ruthenium arsenide (space group Pnma, No. 62), -1% [001] uniaxial strain by r²SCAN → lattice constant a 5.697 Å, lattice constant b 3.401 Å, lattice constant c 6.272 Å, density 9.618 g/cm³, mean distance to the nearest neighbour 2.456 Å, shortest distance from As to its first shell of neighbours 2.456 Å; vs measured: RuAs (orthorhombic Pnma, metallic phase): a = 5.724, b = 3.328, c = 6.323 Å (single crystal, 293 K, Pnma setting, single-crystal X-ray diffraction, on the paper's own axes)
Fe<sub>2</sub>Pt<sub>3</sub> (space group R-3m, No. 166), spin-unpolarized by LDA (remark: doubtful) → lattice constant a 2.633 Å, lattice constant c 32.30 Å, density 17.91 g/cm³, mean distance to the nearest neighbour 2.495 Å
W<sub>2</sub>MoReS<sub>8</sub> (space group P-6m2, No. 187), at 0.5 GPa by r2SCAN+D3(BJ) → lattice constant a 3.174 Å, lattice constant c 24.37 Å, density 7.080 g/cm³, mean distance to the nearest neighbour 2.399 Å, shortest distance from W to its first shell of neighbours 2.406 Å, longest distance from W to its first shell of neighbours 2.406 Å
copper antimony ditelluride (space group R3m, No. 160), at 2 GPa by GGA-PBE → lattice constant a 4.323 Å, lattice constant c 22.94 Å, density 5.912 g/cm³, mean distance to the nearest neighbour 2.664 Å, shortest distance from Cu to its first shell of neighbours 2.513 Å, longest distance from Cu to its first shell of neighbours 2.645 Å
Ir<sub>4</sub>Cd (space group R-3m, No. 166), (0001) biaxial strain, ε = -0.75% by r²SCAN → lattice constant a 2.744 Å, lattice constant c 34.39 Å, density 19.58 g/cm³, mean distance to the nearest neighbour 2.707 Å, shortest distance from Cd to its first shell of neighbours 2.744 Å, longest distance from Cd to its first shell of neighbours 2.910 Å
FePdPt<sub>2</sub> (space group Pmmm, No. 47) by GGA-PBEsol → lattice constant a 3.823 Å, lattice constant b 3.836 Å, lattice constant c 3.865 Å, density 16.18 g/cm³, mean distance to the nearest neighbour 2.708 Å, shortest distance from Pt to its first shell of neighbours 2.708 Å
Al<sub>2</sub>B<sub>3</sub>N<sub>5</sub> (space group C2, No. 5), (001) biaxial strain, ε = -3% by GGA-PBEsol → lattice constant a 8.334 Å, lattice constant b 3.838 Å, lattice constant c 6.015 Å, density 3.598 g/cm³, mean distance to the nearest neighbour 1.618 Å, shortest distance from Al to its first shell of neighbours 1.817 Å
AgBi<sub>3</sub> (space group Pm-3m, No. 221) by GGA-PBE → lattice constant a 4.873 Å, density 10.54 g/cm³, mean distance to the nearest neighbour 3.446 Å